First-principles data

Crystal; Symmetry; System; Functional; Theoretical band gap [eV]; experimental value
ordered YPt2In0.5Ga0.5; #164; (10-10) facet, t_film = 11.5 Å; r2SCAN+D3(BJ); 0.00; -
silver sulfide; #19; -; r2SCAN+D3(BJ); 0.00; Ag2S (P21/c): band gap 0.92 eV (powder, diffuse reflectance spectroscopy)
MnNi2; -; (001)-oriented film, roughly 11 Å in thickness, corresponding to a {100} face of the cubic parent; BEEF-vdW; 0.00; -
Ta2RuFe3; P63/mmc; -; HSE12; 0.00; -
GaIn5P3Sb3; #25; -; HSEsol; 0.19; -
Fe4Ni5; #139; (100) facet, t_film = 3.8 Å; HISS; 0.00; -
ordered Rb2S0.5Se0.5; #123; -; HISS; 3.12; -
TiSn3S8; #10; -; r2SCAN+D3(BJ); 0.50; -
Sr6GeN2; #12; -; HSE12s; 0.00; -
ordered PbSe0.25S0.75; #65; -; HSE06 hybrid DFT; 0.84; -
Cs3PS3; #160; -; rSCAN; 2.76; -
BeAg2SiTe3Se; P1; -; HLE17; 1.66; -
fluorite calcium fluoride; -; -; DD-r2SCANH; 12.41; band gap 12.0 eV (298 K)
Fe5Ga3; #65; -; BEEF-vdW; 0.00; -
Cu2PSe4; #121; -; MS-B86bl; 0.00; -
ScSe2; #2; ultrathin sheet, number of layers: 1; HISS+SOC; 2.97; -